First-principles data

PBE predicts that Ba$_{2}$O$_{6}$TiZr (Fm$\bar{3}$m, no. 225) (at 10 GPa) (remark: without LO-TO splitting) has a highest optical phonon frequency at Γ of 817 cm-1. PW91 predicts that Ag$_{2}$NiRu (R3m, no. 160) has a DOS near E$_{F}$ (about ±0.2 eV) of 1.046 states/eV per atom and an average Fermi velocity of 3.237 10⁵ m/s. LDA gives Cd$_{2}$MgSe$_{3}$ (P3m1, no. 156) a ΔH$_{f}$ of -0.73 eV per atom. HSE06 predicts that a sheet of Sc2In2SeTe5 (remark: doubtful: the step to a band edge, which was taken from another method's bands, may not hold here) has a theoretical E$_{g}$ (direct) of 0.932 eV. MACE-MPA-0 (machine-learned potential) gives C$_{4}$Nb$_{3}$Ta (P$\bar{6}$m2, no. 187) a V/N of 13.2 Å^3/atom. r2SCAN gives N$_{2}$NbTa (Amm2, no. 38) (Amm2 order with 58% unlike pairs) (remark: doubtful: it includes the strain energy of another functional's geometry) a ΔH$_{f}$ of -1.30 eV per atom. PBE+D3(BJ) predicts that Pt$_{2}$Se$_{6}$Zr (P$\bar{3}$m1, no. 164) (+2% uniaxial strain along [1-100]) has a DOS near E$_{F}$ (about ±0.2 eV) of 0.152 states/eV per atom, a strain energy E$_{s}$ of 3.178 meV/atom and a σ$_{uniaxial}$ (tensile > 0) of 2.401 GPa. PBEsol predicts that TiSi (Cmmm) (+3% biaxial strain in the (100) plane) has a longest Si bond length in the first coordination shell of 2.879 angstrom and a relative change in the (100) interplanar spacing of -2.970 %. PBE predicts that AlBGa$_{2}$P$_{4}$ (Pm, no. 6) has a ΔH$_{f}$ of -0.31 eV per atom. PBEsol gives O$_{2}$SnZn (P3m1, no. 156) a theoretical density of 5.928 g/cm³, an average nearest-neighbor distance ⟨d$_{NN}$⟩ of 2.049 angstrom, a lattice parameter a of 3.295 angstrom and a mean Sn-site bond distance (CN = 4) of 2.372 angstrom. PET-MAD-S 1.6 (machine-learned potential) predicts that Cs2TiWBr6 (P-3m1) has a VRH shear modulus G of 11.89 GPa, an isotropic Young's modulus in the Voigt–Reuss–Hill (VRH) scheme of 29.86 GPa, an elastic stiffness constant C$_{11}$ of 25.83 GPa, an elastic stiffness constant C$_{12}$ of 11.10 GPa, an elastic stiffness constant C$_{13}$ of 16.80 GPa and an elastic stiffness constant C$_{33}$ of 60.46 GPa. PBEsol gives a sheet of SnS2 (+1.5% biaxial strain in its plane) a strain energy E$_{s}$ of 4.731 meV/atom and a mean in-plane 2D stress (positive = tensile) of 1.247 N/m. r2SCAN gives Ag8MnO6 (R-3) a largest atomic spin magnetic moment of 3.000 μB. SevenNet-l3i5 (machine-learned potential) gives O$_{9}$Pb$_{3}$Sn$_{2}$Zr (Pmm2, no. 25) a ΔH$_{f}$ of -1.72 eV per atom. PBE gives HfPSbW (Imm2, no. 44) (+1.2% biaxial strain in the (001) plane) a DOS near E$_{F}$ (about ±0.2 eV) of 0.168 states/eV per atom, a strain energy E$_{s}$ of 4.453 meV/atom and a ⟨σ$_{∥}$⟩ (tension positive) of 3.119 GPa. PBE+U predicts that C$_{2}$Eu$_{2}$LuNi$_{7}$ (P6$_{3}$/mmc, no. 194) has a lattice parameter a of 5.137 angstrom and a unit-cell parameter c of 14.31 angstrom. r2SCAN gives CO$_{6}$Si$_{2}$ (C2, no. 5) an orientationally averaged effective hole mass (harmonic average) of 2.799 m₀, a VRH shear modulus G of 68.86 GPa, an isotropic Young's modulus in the Voigt–Reuss–Hill (VRH) scheme of 164.5 GPa, a Poisson's ratio (Voigt–Reuss–Hill average) of 0.194 and a polycrystalline longitudinal sound velocity of 7.839 km s⁻¹. MACE-MPA-0 (machine-learned potential) predicts that CoGeRuSi (P4mm, no. 99) (-2% biaxial strain in the (110) plane) has a V/N of 12.8 Å^3/atom. PET-OMAD-S (machine-learned potential) predicts that BaC$_{2}$ (R$\bar{3}$m, no. 166) has a V/N of 18.5 Å^3/atom. PBE predicts that ScNaF4 (R-3m) (remark: doubtful) has an orientationally averaged effective hole mass (harmonic average) of 2.774 m₀. PBEsol gives S$_{3}$Sb$_{4}$Te$_{3}$ (Immm, no. 71) (at 2 GPa) a DOS near E$_{F}$ (about ±0.2 eV) of 0.604 states/eV per atom. revPBE+U predicts that HfS$_{4}$Ti (P$\bar{4}$m2, no. 115) has an orientationally averaged effective hole mass (harmonic average) of 0.387 m₀. LDA gives B2 AuLu (Pm$\bar{3}$m, no. 221) (+3% biaxial strain in the (001) plane) (remark: doubtful: the k-mesh, or the interpolation on it, may be too coarse) a DOS near E$_{F}$ (about ±0.2 eV) of 0.510 states/eV per atom. LDA predicts that zincblende OZn has a V/N of 11.4 Å^3/atom. Measurements on OZn (P63mc) find a volume of 11.90 Å³/atom (293 K, diffraction).